First-principles data

| crystal | space group | case | functional | remark | result | measured |
|---|---|---|---|---|---|---|
| trigonal Mg1 O3 Zn2 | P3m1, no. 156 | neutral vacant oxygen site (site 2 of 6), 36-atom cell | HSEsol | - | calculated largest Eg near the Fermi energy 2.605 eV; calculated electronic gap between occupied and empty levels 2.605 eV | Mg1 O3 Zn2 (alloy, P63mc): band gap 3.99 eV (film, optical transmission) |
| trigonal Hg3 Mg1 O1 S3 | P3m1, no. 156 | - | MACE-MPA-0 (machine-learned potential) | - | bulk modulus 55 GPa | - |
| monoclinic Ge3 Se1 Sn2 Te4 | Cm, no. 8 | (010) face, 6.3 Å film | r2SCAN meta-GGA | doubtful: it includes the strain energy of another functional's geometry | E_surf 0.32 J/m2 | - |
| MoSSe | Cm | sheet, 2 layers | DFT-LDA | - | reciprocal of the direction-averaged inverse hole effective mass 1.167 m0 | - |
| tetragonal H1 Li4 N1 | I41/a, no. 88 | (110) face, 6.8 Å film | HSE06@PBE | - | ionisation energy 4.12 eV | - |
| Ga1 P1 | - | (110) film, about 12 Å thick | DFT (PBEsol) | - | ionisation energy 5.36 eV | - |
| rhombohedral As1 Ga5 P2 Sb2 | R3m, no. 160 | - | DFT (PBEsol) | - | a 4.070 Å; unit-cell parameter c 49.94 Å | - |
| Mg4ZnO5 | Immm | - | HSE06 hybrid DFT | - | calculated largest Eg near the Fermi energy 5.150 eV; calculated electronic gap between occupied and empty levels 5.150 eV | - |